Simulation summary

1. Al₃PdZr₂ in R3̄m, #166, Ti_{Zr}, 1 of 8 replaced: optPBE-vdW density of states within about 0.4 eV of the Fermi level 0.902 states/eV per atom
2. AgNiMg₂ in P4/mmm, #123: optB88-vdW density of states within about 0.4 eV of the Fermi level 0.410 states/eV per atom
3. Sn₄Zn₃AgBa₂ in P4̄m2, #115: SG4 density of states within about 0.4 eV of the Fermi level 0.333 states/eV per atom
4. HgCu₂GeSe₂Te₂ in C2, #5: HSE12 density of states within about 0.4 eV of the Fermi level 0.007 states/eV per atom
5. Au₂Pt in I4/mmm, #139, Ni_{Pt}, 1 of 9 replaced: BLYP density of states within about 0.4 eV of the Fermi level 0.548 states/eV per atom
6. Bi₄InTe₇ in P3̄m1, #164: rev-vdW-DF2 density of states within about 0.4 eV of the Fermi level 0.225 states/eV per atom
7. In5Ga2As2Sb5 in R3m, neutral Sb vacancy (site 1 of 5), 42-atom cell: HSE06 density of states within about 0.4 eV of the Fermi level 0.076 states/eV per atom
8. In₆Ag₇ in R3̄m, #166, neutral Va_{Ag} (6-fold site), cell size N_atoms = 26: PBEsol (remark: doubtful) density of states within about 0.4 eV of the Fermi level 0.358 states/eV per atom
9. clinopyroxene FeCaGe₂O₆: r²SCAN (remark: doubtful) density of states within about 0.4 eV of the Fermi level 0.167 states/eV per atom
10. Sr2CaNbO6 in P21/c, neutral Sr-on-Ca antisite, 40-atom cell: r2SCAN+D3(BJ)-ATM density of states within about 0.4 eV of the Fermi level 0.938 states/eV per atom
11. Ga₄Ni₈V₃Zr in Pm3̄m, #221: MGGAC density of states within about 0.4 eV of the Fermi level 0.730 states/eV per atom
12. Ta3V2N5 in P-6m2: r2SCAN+SOC density of states within about 0.4 eV of the Fermi level 0.089 states/eV per atom
13. Pt₉Y₂Sb in P4/mmm, #123, Sn_{Sb}, 1 of 4 replaced: PBEsol density of states within about 0.4 eV of the Fermi level 0.502 states/eV per atom
14. Hf2AlGe4 in P-4m2, Zn substituting for Al, 25% Zn: r²SCAN density of states within about 0.4 eV of the Fermi level 0.284 states/eV per atom
15. Pt11In5 in P2/m: HSE12s density of states within about 0.4 eV of the Fermi level 0.349 states/eV per atom
16. hafnium disilicide in C2/c, #15: SG4 density of states within about 0.4 eV of the Fermi level 0.263 states/eV per atom
17. Ti3V5Cr16 in P-43m: SCAN+rVV10 density of states within about 0.4 eV of the Fermi level 0.866 states/eV per atom
18. MnRbP in P4/nmm, #129: PBEsol (remark: doubtful: the run may have ended in a false, metastable or unconverged electronic or spin state) density of states within about 0.4 eV of the Fermi level 0.780 states/eV per atom, spin polarisation near the Fermi level -45.46 %, largest spin moment on one atom 1.622 μB [observed: ordered moment = 3.87 μB (powder, for Mn, 12.5 K, neutron diffraction)]
19. Mo₂Ti₃WC₆ in C2/m, #12: r²SCAN density of states within about 0.4 eV of the Fermi level 0.315 states/eV per atom
20. La₂CaSbN in P4/mmm, #123, neutral Va_{Ca}, cell size N_atoms = 30: HSEsol density of states within about 0.4 eV of the Fermi level 0.453 states/eV per atom
21. Ti₂CuSb₃ in P4̄m2, #115: r²SCAN density of states within about 0.4 eV of the Fermi level 0.669 states/eV per atom
22. TaW2MoSe8 in Cm: r2SCAN+D3(BJ) density of states within about 0.4 eV of the Fermi level 0.253 states/eV per atom
23. PdPtMgGe in F4̄3m, #216, neutral Va_{Pt}, cell size N_atoms = 32: LAK density of states within about 0.4 eV of the Fermi level 0.406 states/eV per atom
24. ScHfZr6 in Amm2: PBEsol density of states within about 0.4 eV of the Fermi level 1.004 states/eV per atom
25. Al₄CuCo₃ in P2/m, #10: r2SCAN+rVV10 density of states within about 0.4 eV of the Fermi level 0.468 states/eV per atom
26. Nb₈N in P4₂/mnm, #136, Ti_{Nb} (14-fold site), 1 of 32 replaced: PBEsol density of states within about 0.4 eV of the Fermi level 0.915 states/eV per atom
27. La3AlO in Pm-3m, neutral H interstitial, 40-atom cell: PBEsol density of states within about 0.4 eV of the Fermi level 0.682 states/eV per atom
28. GaAg₃Au₃ in P6₃/m, #176, Pb_{Ga}, 1 of 4 replaced: WC density of states within about 0.4 eV of the Fermi level 0.293 states/eV per atom
29. GaNbTiC in P6₃mc, #186, neutral Va_{Ga}, cell size N_atoms = 32: HSE06 density of states within about 0.4 eV of the Fermi level 0.293 states/eV per atom
30. VNi2Zn in P4/mmm, Cd substituting for Zn, 1 in 8: HSE06 density of states within about 0.4 eV of the Fermi level 0.442 states/eV per atom
31. NbMo3Se4Te4 in P3m1, I substituting for Te (site 2 of 4), 6.25% I: BEEF-vdW density of states within about 0.4 eV of the Fermi level 0.271 states/eV per atom
32. In₃Pd₄Mg in I4/mmm, #139, Cd_{Mg}, 1 of 4 replaced: HSE12 density of states within about 0.4 eV of the Fermi level 0.257 states/eV per atom